Calculated properties

Formula; Symmetry; Case; Theory; Remark; Result; experiment
ordered Hf0.5Ti0.5N; P4/mmm, No. 123; fixed HfZrN2 cell; DFT (PBEsol); -; "density of states within about 0.2 eV of the Fermi level 0.466 states/eV per atom; mean Fermi velocity 6.633 10⁵ m/s"; -
SrAl2ZrO6; P4/mmm, No. 123; -; DFT (PBE); -; electron effective mass 0.64 electron masses; -
KAgSnF6; F-43m, No. 216; -; PET-MAD-S 1.6 (machine-learned potential); -; bulk modulus 44 GPa; -
BaHfInGe2; Cmmm; -; PW91; -; density of states within about 0.2 eV of the Fermi level 0.392 states/eV per atom; -
ordered Pt2Ge0.5Si0.5; P-6m2, No. 187; under 2.5 GPa; AM05; -; density of states within about 0.2 eV of the Fermi level 0.461 states/eV per atom; -
Ga2AlBAs4; Pm, No. 6; +1.5% axial strain in the [100] direction; PBE+D3(BJ); -; "hole mass (harmonic mean over directions) 0.138 m_e; energy relative to the unstrained cell 1.459 meV/atom; uniaxial stress, positive in tension 1.572 GPa"; -
AgBeN; P21/c, No. 14; -; DFT (PBEsol); -; "hole mass (harmonic mean over directions) 0.719 m_e; shear modulus (Hill average) 39.90 GPa; Young's modulus (Hill average) 107.5 GPa; Poisson's ratio (Hill average) 0.347; longitudinal speed of sound in a polycrystal 5.191 km/s"; -
TiBi2AlO6; R-3, No. 148; +2.4% equibiaxial strain in (0001); DFT (PBEsol); -; strain normal to the (0001) plane -1.819 %; -
WRu; P4/mmm, No. 123; -; DFT (PBEsol); -; volume 14.5 Å³ per atom; -
ordered In0.5Sc0.5N; P3m1, No. 156; under 12 GPa; DFT (LDA); -; theoretical band gap 0.61 eV; -
wurtzite boron nitride; -; +1.5% axial strain in the [0001] direction; PBE+D3(BJ); -; "energy relative to the unstrained cell 4.014 meV/atom; uniaxial stress, positive in tension 14.82 GPa"; -
ordered TlCl0.5Br0.5; P4/mmm, No. 123; -; DFT (PBEsol); -; "elastic constant C13 8.33 GPa; elastic constant C33 50.08 GPa; elastic constant C44 3.07 GPa"; -
Sb2Sr2CaFe2O8; I4/mmm, No. 139; -; hybrid DFT (HSE06); -; magnetic moment 0.53 μB per atom; -
pyrite-type silica; -; under 8 GPa; DFT (PBE); -; "lattice constant a 4.451 Å; density 4.525 g/cm³; mean distance to the nearest neighbour 1.819 Å; mean distance from the Si site to its 6 nearest neighbours 1.819 Å"; SiO2 (amorphous, fused quartz fiber) at ambient pressure: density = 2.2 g/cm³
Cu2AlGaO4; P-31m; -; MACE-MPA-0 (machine-learned potential); -; bulk modulus 148 GPa; -
InGa2Al3P6; Pm, No. 6; -; MACE-MPA-0 (machine-learned potential); -; elastic Debye temperature 419.3 K; -
rock-salt nickel oxide; -; +0.8% equibiaxial strain in (110); MACE-MPA-0 (machine-learned potential); not the ground state; volume 9.7 Å³ per atom; unstrained NiO (Fm-3m): volume = 9.08 Å³/atom (diffraction)
BaSnN2C2S2Cl2; Pm, No. 6; -1.6% equibiaxial strain in (001); DFT (PBEsol); doubtful; hole mass (harmonic mean over directions) 0.894 m_e; -
CsBa2PI2; P-6m2, No. 187; under +3.38% shear between [0001] and [11-20]; GW (G₀W₀@PBEsol); -; theoretical band gap 2.01 eV; -
NbMoN2; P-3m1, No. 164; +2% axial strain in the [0001] direction; DFT (PBE); -; "density of states within about 0.2 eV of the Fermi level 0.416 states/eV per atom; energy relative to the unstrained cell 8.515 meV/atom; uniaxial stress, positive in tension 13.24 GPa"; -
TaNb3VN5; Cm, No. 8; -2.4% equibiaxial strain in (001); DFT (r2SCAN); -; "longest distance from Nb to its first shell of neighbours 2.291 Å; strain normal to the (001) plane 1.490 %"; -
Li2IrFeO4; R-3m, No. 166; -; DFT (PBEsol); -; magnetic moment 0.59 μB per atom; -
Hf3ZrO8; P-4m2; -; DFT (r2SCAN); -; volume 11.0 Å³ per atom; -
Zn2InAl3O8; Cm, No. 8; -3% equibiaxial strain in (010); DFT (PBE); -; volume 10.5 Å³ per atom; -
GeSi2N4; P21/m; -1% biaxial strain in the (001) plane; vdW-DF; -; theoretical smallest direct gap 4.257 eV; -
Ag2In; Cm, No. 8; +2.4% equibiaxial strain in (001); LAK; -; theoretical band gap 0.00 eV; -
PdNiGe2; P21/c, No. 14; -; DFT (PBEsol); -; density of states within about 0.4 eV of the Fermi level 0.339 states/eV per atom; -
potassium bifluoride (KHF2); I4/mcm, No. 140; +1.2% equibiaxial strain in (110); DFT (LDA); -; "lowest optical phonon at the zone centre (negative if imaginary) 103.7 cm⁻¹; mean electronic relative permittivity 2.014; long-wavelength refractive index (mean over directions) 1.419"; unstrained KHF2 (I4/mcm): refractive index = 1.327 (at 589 nm, least principal value)
ScNbPS2; R3m, No. 160; -1.5% equibiaxial strain in (0001); PBE+D3(BJ); -; "density of states within about 0.2 eV of the Fermi level 0.414 states/eV per atom; energy relative to the unstrained cell 4.942 meV/atom; mean in-plane stress, positive in tension -2.793 GPa"; -
theta-alumina; -; -; DFT (PBEsol); -; "lattice constant a 11.81 Å; lattice constant b 2.919 Å; lattice constant c 5.635 Å; density 3.593 g/cm³; mean distance to the nearest neighbour 1.791 Å; β of the conventional cell 104.1 °"; a = 11.86, c = 5.63 Å (powder, X-ray diffraction, on the paper's own axes), density = 3.56 g/cm³ (θ, monoclinic)
Ta3WS8; Imm2; -1.2% biaxial strain in the (010) plane; DFT (LDA); -; theoretical band gap 0.00 eV; -
NbWO4; P-6m2, No. 187; -; DFT (r2SCAN); doubtful: it includes the strain energy of another functional's geometry; formation energy -2.14 eV per atom; -